According to DFT-r2SCAN, cesium molybdenum telluride (CsMo₆Te₇) (#148) has a total magnetic moment per atom of 0.00 μB/atom.
According to r²SCAN+rVV10, AsCa₄OSb (#107) has a volumetric mass density of 3.69 g/cc, an energy relative to the most stable decomposition products of 2 meV atom⁻¹ and a cohesive energy E_c of 4.44 eV atom⁻¹.
At the DFT-r2SCAN level, the (100) surface of YZr4N4 (I4/m) shows a γ_surf of 1.86 J m⁻².
According to DFT-r2SCAN, the (105) face of copper manganese selenide (Cu₄MnSe₄) (#121) has a γ_surf of 0.44 J m⁻².
According to DFT-r2SCAN, γ-O₅Ti₃ has an E_form of -3.23 eV atom⁻¹. As measured, O5Ti3 (alpha) has a formation enthalpy of -2459.4 kJ/mol, or -3.1862 eV/atom.
At the r²SCANh level, bismuth tin selenide (Bi₂SnSe₄) (#166) shows a theoretical energy gap of 1.05 eV.
According to DFT-r2SCAN, the (312) surface of AlV2O4 (Fd-3m) has a work function φ of 3.51 eV.
According to DFT-r2SCAN, the (101) face of gallium aluminum arsenide (GaAl₂As₃) (#9) has a γ_surf of 0.82 J m⁻².
At the DFT-r2SCAN level, zirconium iron silicide (ZrFeSi) (#62) (non-spin-polarized) shows an atomic volume of 14.7 Å^3/atom.
At the r²SCAN+DMFT at 600 K with a fixed double counting, paramagnetic level, Co5Al (P-62m) shows an E_g (DMFT, paramagnetic) of 0.0 eV and a largest persistent on-site moment along one axis in the paramagnetic DMFT solution of 0.52 μB.
According to DFT-r2SCAN, ScSn₂ intermetallic (#141) has an atomic volume of 23.5 Å^3/atom.
According to DFT-r2SCAN, the (510) surface of Sc5Se2 (C2/c) has a work function φ of 3.25 eV.
According to DFT-r2SCAN, Al₂SiTe (#33) has a G of 32 GPa and a Young's modulus E of 81 GPa.
According to r²SCAN+U, popovite (As₂Cu₅O₁₀) has a volumetric mass density of 5.13 g/cc and an energy relative to the most stable decomposition products of 14 meV atom⁻¹.
According to DFT-HSE06, Y5ScN6 (C2/m) has a theoretical energy gap of 1.05 eV.
At the DFT-r2SCAN level, MgSb2O6 (P42/mnm) shows a G of 107 GPa and a Young's modulus E of 270 GPa.
According to HSE06+D3, zirconium tin oxide (ZrSnO₃) (#148) has an atomic volume of 16.6 Å^3/atom.
At the r²SCAN, harmonic level, α-Al₂O₃ shows a r2SCAN-calculated lowest optical vibrational frequency at Γ (minus sign for imaginary modes) of 306 1/cm, an ω_max(Γ) (r2SCAN, no LO-TO splitting) of 758 1/cm, a minimum r2SCAN phonon frequency at cell-doubling zone-boundary points (negative if imaginary) of 222 1/cm, a phonon ω_min (r2SCAN, negative if imaginary, else 0) of 0 1/cm, a highest lattice vibrational frequency from the r2SCAN meta-GGA of 906 1/cm and an average phonon frequency (r2SCAN) of 502 1/cm. Measurements on Al2O3 (R-3c) find a highest zone-centre phonon of 751 cm⁻¹ (corundum, ceramic, Raman backscattering).
At the PBEsol+DMFT at 600 K with a fixed double counting, paramagnetic level, Er₂Re₃Co intermetallic (#194) (remark: 4f levels left out; 4f moments left out) shows an E_g (DMFT, paramagnetic) of 0.0 eV, a ratio of the DMFT effective mass to the band mass of 1.15, a DMFT electronic specific heat coefficient per formula unit of 10.7 mJ/(mol K²), an instantaneous on-site magnetic moment m_inst (DMFT) of 1.525 μB and a long-time local moment from DMFT of 0.25 μB.
At the PBEsol+DMFT at 600 K with a fixed double counting level, FeAl (P4/mmm) shows a smaller of the magnetic-ion shares of the valence and conduction band edge states in DMFT, taken as 0 when no gap exists or a wide band sets it of 0.00 %.
According to AFQMC on cohesion (with the RPA's size correction), Al₂MgN₄Si (#31) has an AFQMC cohesive energy of 5.62 eV atom⁻¹ and a ratio of the correlation contribution to the total cohesive energy of 35.3 %.
At the DFT-r2SCAN level, the (210) face of sodium lanthanum oxide (Na₃LaO₃) (#221) shows a γ_surf of 0.81 J m⁻².
At the DFT-r2SCAN level, barium strontium titanium oxide (BaSr₂Ti₂O₇) (#139) shows an atomic volume of 13.3 Å^3/atom.
According to DFT-r2SCAN, bismuth indium oxide (BiInO₄) (#65) has a bulk modulus of 157 GPa.